Crystal; Space group; System; observed; Method; Remark; Volume [Å3/atom]
tetragonal ordered BaZr0.5Ti0.5O3; P4mm, #99; (001)-plane biaxial strain: -2.4%; -; rigid-ion Morse (force field); doubtful; 13.4
rhombohedral LaY3O6; R3, #146; -; -; CHGNet 0.3.0 (machine-learned potential); -; 15.6
cubic titania; Fm-3m, #225; -; TiO2 (P42/mnm): volume = 10.41 Å³/atom (diffraction); r2SCAN; -; 9.2
delta-WN; P-6m2; -3% biaxial strain in the (0001) plane; unstrained WN (P-6m2): volume = 10.23 Å³/atom (diffraction); PBE; -; 9.9